DFT results

Experimentally, undoped Al2O3 (phase not stated) has a band gap of 8.9 eV. r²SCAN gives a palladium-for-aluminum substitution in Rh2O3(II)-type Al2O3 (1-in-16 replacement) (remark: doubtful) a theoretical width of the largest electronic gap close to E_F of 2.979 eV. In experiments on undoped HfO2 (phase not stated), the band gap is 6.0 eV. HSE06 predicts that a calcium-for-hafnium substitution in cotunnite HfO2 (space group Pnma) (1-in-16 replacement) (remark: doubtful: the run may have ended in a false, metastable or unconverged electronic or spin state) has a theoretical width of the largest electronic gap close to E_F of 3.966 eV, a theoretical gap between the highest occupied and lowest unoccupied levels of 0.000 eV and a max. atomic spin moment m_s of 0.593 μB. As measured, WMoS2Se2 (alloy, P63/mmc) has an optical gap of 1.74 eV (nanostructure, UV-Vis absorbance). HSE06 predicts that the neutral sulfur vacancy (next to 1 Mo and 2 W) in WMoS2Se2 (space group Pmm2) (supercell size: 24 atoms) has a theoretical width of the largest electronic gap close to E_F of 0.597 eV and a theoretical gap between the highest occupied and lowest unoccupied levels of 0.597 eV. PBEsol+D3(BJ) gives I substituting for Cl in CdBiS2Cl (space group C2/m) (1 in 6) a theoretical width of the largest electronic gap close to E_F of 1.711 eV and a theoretical gap between the highest occupied and lowest unoccupied levels of 1.711 eV. HSE06 predicts that Pb substituting for Y in Y2Sc3In3N8 (space group C2/m) (1 in 4) has a theoretical width of the largest electronic gap close to E_F of 1.808 eV and a theoretical gap between the highest occupied and lowest unoccupied levels of 0.000 eV. In the lab, undoped BaZrO3 (cubic perovskite, Pm-3m) shows a band gap of 4.8 eV (powder, UV-visible spectroscopy). B1WC predicts that Cr substituting for Zr in cubic BaZrO3 (space group Pm-3m) (25% Cr) has a theoretical width of the largest electronic gap close to E_F of 2.307 eV, a theoretical gap between the highest occupied and lowest unoccupied levels of 0.000 eV, a total spin magnetic moment of the cell of 2 μB and a max. atomic spin moment m_s of 2.130 μB. HSE06 predicts that a silicon-for-arsenic substitution (site 1 of 3) in Ga5PAs3Sb (space group R3m) (1-in-12 replacement) has a theoretical width of the largest electronic gap close to E_F of 0.413 eV and a theoretical gap between the highest occupied and lowest unoccupied levels of 0.000 eV. HISS gives a tin-for-gallium substitution in CsGaH4 (space group Pnma) (x_Sn = 12.5%) a theoretical width of the largest electronic gap close to E_F of 2.785 eV, a theoretical gap between the highest occupied and lowest unoccupied levels of 1.888 eV, a total spin magnetic moment of the cell of 1 μB and a max. atomic spin moment m_s of 0.169 μB. In the lab, BaSi2 (Pnma) shows a band gap of 1.3 eV. revPBE0 predicts that cubic BaSi2 has a theoretical width of the largest electronic gap close to E_F of 0.881 eV and a theoretical gap between the highest occupied and lowest unoccupied levels of 0.881 eV. In experiments on PbS0.5Se0.5 (alloy, Fm-3m), the band gap is 0.33 eV (300 K). HSE06 gives ordered PbS0.5Se0.5 (space group Pm) a theoretical width of the largest electronic gap close to E_F of 0.766 eV and a theoretical gap between the highest occupied and lowest unoccupied levels of 0.766 eV. r²SCAN gives Ga13Si2Al5B5As25 (space group Cm) (pair arrangement: intermediate) a theoretical width of the largest electronic gap close to E_F of 0.957 eV and a theoretical gap between the highest occupied and lowest unoccupied levels of 0.000 eV. As measured, undoped V2O5 (orthorhombic alpha-V2O5, Pmmn) has an optical gap of 2.47 eV (powder, UV-Vis absorption). r2SCAN+D3(BJ)-ATM predicts that a platinum-for-vanadium substitution in B-V2O5 (x_Pt = 12.5%) has a theoretical width of the largest electronic gap close to E_F of 1.140 eV and a theoretical gap between the highest occupied and lowest unoccupied levels of 0.168 eV. Measurements on YVO4 (I41/amd) find an optical gap of 4.0 eV (approximate absorption edge). DD-r2SCANH predicts that YVO4 (space group I41/amd) has a theoretical width of the largest electronic gap close to E_F of 5.572 eV and a theoretical gap between the highest occupied and lowest unoccupied levels of 5.572 eV. HSE06 gives a neutral S vacancy in H2ZnSO5 (space group C2/c) (36-atom cell) (remark: doubtful) a theoretical width of the largest electronic gap close to E_F of 2.922 eV. HSE06 gives a germanium-for-nitrogen substitution in Lu2C3N6 (space group R32) (1-in-18 replacement) a theoretical width of the largest electronic gap close to E_F of 1.409 eV, a theoretical gap between the highest occupied and lowest unoccupied levels of 0.965 eV, a total spin magnetic moment of the cell of 1 μB and a max. atomic spin moment m_s of 0.110 μB. HSE06 gives an indium-for-silicon substitution in BaSiSe3 (space group C2/m) (1-in-8 replacement) a theoretical width of the largest electronic gap close to E_F of 2.937 eV and a theoretical gap between the highest occupied and lowest unoccupied levels of 0.000 eV. r2SCAN+rVV10 gives a neutral Zr vacancy in ZrVO4 (space group C2/m) (36-atom cell) (remark: doubtful) a theoretical width of the largest electronic gap close to E_F of 1.660 eV. HSE06 gives AgInSe2O8 (space group C2/m) a theoretical width of the largest electronic gap close to E_F of 3.071 eV and a theoretical gap between the highest occupied and lowest unoccupied levels of 3.071 eV. PBEsol predicts that the neutral oxygen vacancy (site 4 of 4) in Mg4SnSiO8 (space group P3m1) (supercell size: 42 atoms) has a theoretical width of the largest electronic gap close to E_F of 2.159 eV and a theoretical gap between the highest occupied and lowest unoccupied levels of 2.159 eV. HSE06 gives a neutral Se vacancy (site 1 of 2) in HgZn2SeTe2 (space group P1) (24-atom cell) a theoretical width of the largest electronic gap close to E_F of 1.323 eV and a theoretical gap between the highest occupied and lowest unoccupied levels of 1.323 eV. HSE06 gives the neutral fluorine vacancy in KNaTiF6 (space group P312) (supercell size: 27 atoms) a theoretical width of the largest electronic gap close to E_F of 5.360 eV, a theoretical gap between the highest occupied and lowest unoccupied levels of 0.854 eV, a total spin magnetic moment of the cell of 1 μB and a max. atomic spin moment m_s of 0.745 μB. As measured, VCl3 (R-3) has a band gap of 2.08 eV (film, 1 layer, 4.3 K, scanning tunnelling spectroscopy). B3LYP predicts that the neutral chlorine vacancy in VCl3 (space group P-31m) (supercell size: 24 atoms) (remark: doubtful) has a theoretical width of the largest electronic gap close to E_F of 0.880 eV. Measurements on undoped CdHgC4N4S4 (I-4) find a band gap of 3.27 eV. DD-RSH-CAM predicts that a phosphorus-for-sulfur substitution in CdHgC4N4S4 (space group I-4) (x_P = 8.33%) (remark: doubtful) has a theoretical width of the largest electronic gap close to E_F of 3.263 eV. evGW@r2SCAN gives a neutral zinc-on-beryllium antisite defect (site 1 of 2) in Be2Cd2Zn3S7 (space group Cm) (supercell size: 42 atoms) a theoretical width of the largest electronic gap close to E_F of 3.710 eV and a theoretical gap between the highest occupied and lowest unoccupied levels of 3.710 eV. PBEsol predicts that a neutral bismuth-on-gallium antisite defect in Nb2Co2GaBi (space group I-42d) (supercell size: 24 atoms) has a theoretical width of the largest electronic gap close to E_F of 0.924 eV and a theoretical gap between the highest occupied and lowest unoccupied levels of 0.000 eV. HSE06 predicts that Sn3PtS7Te (space group R3m) has a theoretical width of the largest electronic gap close to E_F of 1.026 eV and a theoretical gap between the highest occupied and lowest unoccupied levels of 1.026 eV. LDA predicts that a cadmium-for-indium substitution (site 1 of 2) in In2GaAlN4 (space group I-4) (x_Cd = 25%) has a theoretical width of the largest electronic gap close to E_F of 0.696 eV and a theoretical gap between the highest occupied and lowest unoccupied levels of 0.000 eV. HSE06 gives a sulfur-for-oxygen substitution (site 4 of 4) in monoclinic LaTaO4 (1-in-16 replacement) a theoretical width of the largest electronic gap close to E_F of 3.790 eV and a theoretical gap between the highest occupied and lowest unoccupied levels of 3.790 eV. In the lab, Mg2SiO4 (forsterite, Pnma) shows a band gap of 8.7 eV (300 K, normal-incidence specular reflectance). vdW-DF2 predicts that Mg2SiO4 (space group I-42d) has a theoretical width of the largest electronic gap close to E_F of 4.563 eV and a theoretical gap between the highest occupied and lowest unoccupied levels of 4.563 eV. HSE06 predicts that the neutral zinc vacancy (site 1 of 3) in MgCd4Zn3O8 (space group P3m1) (supercell size: 48 atoms) (remark: doubtful: the cell's symmetry or starting geometry may have kept it from a lower structure) has a theoretical width of the largest electronic gap close to E_F of 0.388 eV and a theoretical gap between the highest occupied and lowest unoccupied levels of 0.000 eV. HSE06 gives Ge substituting for Ga (site 2 of 2) in Ga2Al3BN6 (space group R3) (1 in 8) a theoretical width of the largest electronic gap close to E_F of 3.870 eV and a theoretical gap between the highest occupied and lowest unoccupied levels of 0.000 eV. LDA gives a tungsten-for-niobium substitution in Rb2NbSeCl5 (space group I4mm) (1-in-4 replacement) a theoretical width of the largest electronic gap close to E_F of 1.219 eV and a theoretical gap between the highest occupied and lowest unoccupied levels of 0.077 eV.